DFT results

crystal & space group & case & method & remark & result & expt. \\
\hline
monoclinic TaW2N3 (tantalum tungsten nitride) & Cm & - & PET-MAD-S 1.6 (machine-learned potential) & - & bulk modulus K 306 GPa & - \\
cubic intermetallic TaRhCoCu & F-43m & - & r2SCAN+rVV10 & - & cell volume per atom 13.1 Å^3/atom & - \\
tetragonal ordered Zr0.5Ti0.5Fe & P4/mmm & - & rSCAN & - & mean density of states in a window of roughly ±0.2 eV centred on EF 0.277 states/eV per atom & - \\
monoclinic TaSeS & P2/m & - & rVV10 & - & E_form -0.93 eV atom⁻¹ & - \\
L12 VPd3 & - & +2.4% (111) biaxial strain & MEAM (force field) & not the ground state & strain energy 15.95 meV per atom; average in-plane stress (tensile positive) 6.807 GPa & - \\
orthorhombic cobalt monosilicide & Immm & +2.25% shear, axes [010] and [001] & MACE-MPA-0 (machine-learned potential) & - & softest optical mode frequency at q = 0 (negative if unstable) 110.1 1/cm & - \\
YTaN2O & Pmc21 & - & LDA & - & calculated minimum vertical band gap 1.954 eV & YTaN2O (alloy, Pnma): band gap = 2.1 eV (diffuse reflectance) \\
orthorhombic intermetallic PrIrPt & Imma & - & MS-PBEl & - & cell volume per atom 18.5 Å^3/atom & - \\
trigonal Ba3Sc2ZrO9 (barium scandium zirconium oxide) & P-3m1 & - & PBEsol & - & mean density of states in a window of roughly ±0.4 eV centred on EF 0.803 states/eV per atom & - \\
orthorhombic intermetallic Hf2Mo & Cmcm & uniaxially strained by +2% along [010], zero transverse strain & v2-sregTM & - & calculated energy band gap 0.00 eV & - \\
monoclinic CsKLi2ZrTe4 & P2 & - & DD-RSH-CAM & - & calculated minimum vertical band gap 3.117 eV & - \\
Hg4S2SeTe & Cm & - & PBEsol & - & cell volume per atom 28.3 Å^3/atom & - \\